{"formula": "orthorhombic Cu3AsS4", "xc": "DFT-HSE06", "calculated electronic band gap [eV]": 0.68, "expt.": "band gap = 1.24 eV"}